DFT results

Within PBE+U, Sr2MnBiO6 (Fm-3m) is found to have a total magnetic moment per atom of 0.0 Bohr magnetons per atom. Within revTPSS, Ti2MoAl5 (Pmm2) is found to have a calculated bandgap energy of 0.0 eV. ordered ZnSe0.5Te0.5 (P3m1) was studied in PBE+D3+U, where its hole conductivity effective mass (directional harmonic mean) equals 0.259 m_e. Ga2AlN3 (Cm) (-0.75% biaxial strain in the (001) plane) was studied in HSE06@PBE, where its calculated bandgap energy equals 4.0 eV. As measured, Ga2AlN3 (alloy, P63mc) has a band gap of 4.09 eV (film, photoluminescence peak). Within GGA-PBE, La2YAlO6 (P3m1) is found to have a ΔE_f of -3.0 eV per atom. ordered AlAs0.5Sb0.5 (P-4m2) was studied in RPBE, where its elastic constant C13 equals 37.57 GPa, its elastic constant C33 equals 85.86 GPa, its elastic constant C44 equals 41.36 GPa, its Poisson's ratio (Voigt–Reuss–Hill average) equals 0.242, its hardness (Vickers, empirical estimate) equals 5.047 GPa and its polycrystalline longitudinal sound velocity equals 5.093 km/s. Within LDA, Cu2NI (I-4m2) is found to have a density of states within about 0.2 eV of the Fermi energy of 0.679 states/eV per atom and a ⟨v_F⟩ of 3.534 10⁵ m/s. Within GGA-PBEsol, ordered Mg0.5Zn2.5SnTe4 (P3m1) is found to have a hole conductivity effective mass (directional harmonic mean) of 0.456 m_e. Within rSCAN, Sc2O2S (P63/mmc) (+1.5% uniaxial strain along [1-100], other dimensions held) is found to have a hole conductivity effective mass (directional harmonic mean) of 0.854 m_e. Within MACE-MPA-0 (machine-learned potential), ZrTa (Cmmm) (remark: doubtful: it relaxed to a cell whose proportions differ from the given one's by over 8%) is found to have a Voigt–Reuss–Hill shear modulus of 34.67 GPa, a Hill-averaged Young's modulus of 95.54 GPa, a Poisson's ratio (Voigt–Reuss–Hill average) of 0.378, a polycrystalline longitudinal sound velocity of 3.983 km/s, an isotropic aggregate V_S of 1.765 km/s and a Debye temperature (elastic) of 217.4 K. Hf2NbN3 (I4/mmm) was studied in GGA-PBEsol, where its volumetric mass density equals 12.25 g/cm^3, its ⟨d_NN⟩ equals 2.193 Å, its lattice parameter along the a axis equals 3.150 Å, its c-axis length equals 13.44 Å and its average distance from the Nb site to its 6 nearest neighbors equals 2.248 Å. K6NBr3 (Fm-3m) was studied in GGA-PBEsol (remark: without LO-TO splitting), where its ω_max(Γ) equals 316 1/cm. Within GGA-PBEsol, KLaTi2O6 (P4/mmm) is found to have a minimum optical phonon frequency ω_min at the Γ point (imaginary modes negative) of 30.06 1/cm, an average ε_∞ of 6.465, a mean long-wavelength refractive index of 2.543 and a birefringence Δn (n_e − n_o) of 0.006. Li3Pd (I4/mmm) was studied in GGA-PBEsol, where its elastic constant C33 equals 39.52 GPa, its elastic constant C44 equals 32.17 GPa, its Poisson's ratio (Voigt–Reuss–Hill average) equals 0.374, its polycrystalline longitudinal sound velocity equals 3.793 km/s, its isotropic aggregate V_S equals 1.700 km/s and its Debye temperature (elastic) equals 235.8 K. Within GGA-PBEsol, TiRh (Pm-3m) (cell parameters taken from FeRh) is found to have a ⟨d_NN⟩ of 2.576 Å and an average distance from the Ti site to its 8 nearest neighbors of 2.576 Å. Within GGA-PBEsol, NbN (Fm-3m) is found to have a density of states within about 0.2 eV of the Fermi energy of 0.447 states/eV per atom and a ⟨v_F⟩ of 8.802 10⁵ m/s. Within GGA-PBEsol, scheelite LaNbO4 (under biaxial strain of +1.5% in the (001) plane) is found to have a strain energy per atom of 4.593 meV atom⁻¹ and an average in-plane stress (σ_xx + σ_yy)/2 (tensile > 0) of 3.550 GPa. Within GGA-PBEsol, a two-dimensional structure of HfSTe (remark: doubtful) is found to have a work function φ of 4.8 eV. LiAgZn2 (Fm-3m) was studied in GGA-PBE, where its atomic volume equals 15 Å3/atom. Within r²SCAN, PbHgSe2 (P3m1) (remark: doubtful: it includes the strain energy of another functional's geometry) is found to have a ΔE_f of -0.3 eV per atom. Within r²SCAN, In2AlN3 (P-3m1) (at 8 GPa) (remark: doubtful) is found to have a hole conductivity effective mass (directional harmonic mean) of 0.679 m_e. ordered HgS0.25Te0.75 (Pmm2) was studied in r²SCAN, where its atomic volume equals 33 Å3/atom. TaZr2W4Al (P4/mmm) was studied in r²SCAN, where its density of states within about 0.2 eV of the Fermi energy equals 0.950 states/eV per atom. Within GGA-PBEsol, FeB-type TiSi (Pnma) (+3% biaxial strain in the (010) plane, other dimensions held) is found to have a density of states within about 0.2 eV of the Fermi energy of 0.361 states/eV per atom and an average in-plane stress (σ_xx + σ_yy)/2 (tensile > 0) of 9.325 GPa. ordered Sc0.75In0.25N (Cmmm) (-1% axial strain in the [001] direction) was studied in LDA, where its calculated bandgap energy equals 0.7 eV. Within HSE, HfVN2F2 (Pm) is found to have a total magnetic moment per atom of 0.2 Bohr magnetons per atom. SrZn2Sb2 (P-4m2) was studied in GGA-PBE, where its ΔE_f equals -0.2 eV per atom. ordered Sc0.25Ga0.5Al0.25N (Pm) (-2% axial strain in the [010] direction) was studied in revPBE, where its electron effective mass equals 0.28 m_e. Within GGA-PBE, ordered Sn1.5Ge1.5N4 (P-6) (under biaxial strain of +2% in the (0001) plane) is found to have an atomic volume of 15 Å3/atom. Within PBEsol0, Ba2LaTaO6 (C2/m) (under biaxial strain of -1% in the (001) plane) is found to have a calculated bandgap energy of 5.7 eV. ordered GaP0.5As0.25Sb0.25 (Cm) was studied in GW (G0W0@PBE), where its calculated minimum direct band gap equals 0.795 eV. CoCuSi4 (R-3m) (under biaxial strain of +3% in the (0001) plane) was studied in PET-MAD-S 1.6 (machine-learned potential), where its strain energy per atom equals 16.39 meV atom⁻¹ and its average in-plane stress (σ_xx + σ_yy)/2 (tensile > 0) equals 6.936 GPa.